Simulation summary

With PET-OMat-S (machine-learned potential), we obtain for In7NAs6 (R3) an energy of formation of -0.2 eV per atom.
With HSE06, we obtain for TiZr2Al (I4/mmm) (remark: doubtful: it includes the strain energy of another functional's geometry) an energy of formation of -0.2 eV per atom.
Calculations on In4PBiSb2 (R3m) with LDA yield an energy of formation of -0.1 eV per atom.
Calculations on Ag2Al2STeSe2 (C2) with HSE06 yield an energy of formation of -0.7 eV per atom.
With LDA, we obtain for NbPd2 (Immm) an energy of formation of -0.5 eV per atom.
Calculations on PtNi7 (Fm-3m) with r²SCAN yield an energy of formation of 0.0 eV per atom.
Calculations on TlBiSe2 (R3m) with RPA@r²SCAN yield an energy of formation of -0.5 eV per atom.
Calculations on K2NbRuO6 (Fm-3m) with BLYP (remark: doubtful: it includes the strain energy of another functional's geometry) yield an energy of formation of -2.0 eV per atom.
With PBEsol, we obtain for Cu2GeS3 (P31m) an energy of formation of -0.3 eV per atom. When Cu2GeS3 (Cc) is measured, the formation enthalpy is -226 kJ/mol, or -0.39 eV/atom (298 K, EMF).
Calculations on Sc2Cd (Cmcm) with SOGGA yield an energy of formation of -0.2 eV per atom.
With HSE06, we obtain for KNa2As (Pmmn) an energy of formation of -0.4 eV per atom.
With PBEsol, we obtain for SrNiAuZn2 (Cmcm) an energy of formation of -0.3 eV per atom.
With LDA, we obtain for MgZrRuAg (P4mm) an energy of formation of -0.3 eV per atom.
With LDA, we obtain for BaSrAg2Ga2 (P-3m1) an energy of formation of -0.4 eV per atom.
With optB88-vdW, we obtain for ZrTiPd (Cmcm) an energy of formation of -0.5 eV per atom.
Calculations on CdIn2SiO6 (R-3) with PBEsol yield an energy of formation of -1.8 eV per atom.
Calculations on RbCl2F (P4/mmm) with PET-MAD-S 1.6+D3(BJ) (machine-learned potential) yield an energy of formation of -1.6 eV per atom.
Calculations on Cd4N2BrI (R-3m) with PET-MAD-S 1.6 (machine-learned potential) yield an energy of formation of 0.0 eV per atom.
Calculations on TiZrTa2Si2 (I4mm) with PBEsol yield an energy of formation of -0.7 eV per atom.
Calculations on MgB2SeS3 (Cm) with PBEsol yield an energy of formation of -0.6 eV per atom.
With PBEsol, we obtain for In3Sn2 (P-3m1) an energy of formation of 0.0 eV per atom.
With r²SCAN+D4, we obtain for SiS2 (Pna21) an energy of formation of -0.8 eV per atom. In the lab, SiS2 (Ibam) shows a formation enthalpy of -250 kJ/mol, or -0.88 eV/atom (298 K, thermochemical tables).
With r²SCAN, we obtain for CdHg2ZnTe2S2 (Amm2) an energy of formation of -0.4 eV per atom.
With r²SCAN, we obtain for Cd4HgZnTe6 (P3m1) an energy of formation of -0.5 eV per atom.
With SCAN+rVV10, we obtain for In2Sb2Te3SSe2 (Pm) an energy of formation of -0.2 eV per atom.
Calculations on Mg2NCl (R-3m) with optB88-vdW (remark: doubtful: it includes the strain energy of another functional's geometry) yield an energy of formation of -1.4 eV per atom.
With MACE-MPA-0 (machine-learned potential), we obtain for ordered Hf0.5Zr0.5Ni2 (F-43m) an energy of formation of -0.4 eV per atom.
With LDA, we obtain for LaNiGa3 (I-4m2) an energy of formation of -0.6 eV per atom.
With rSCAN, we obtain for Nb2CdC (P63/mmc) an energy of formation of -0.4 eV per atom.
With PBEsol, we obtain for LaInSi (P63/mmc) an energy of formation of -0.5 eV per atom.
With WC, we obtain for Ga5BSb6 (Pmm2) (remark: doubtful: it includes the strain energy of another functional's geometry) an energy of formation of 0.0 eV per atom.
With rev-vdW-DF2, we obtain for In2Te3 (P21/m) (remark: doubtful: it includes the strain energy of another functional's geometry) an energy of formation of -0.2 eV per atom. Measurements on In2Te3 (F-43m) find a formation enthalpy of -191.7 kJ/mol.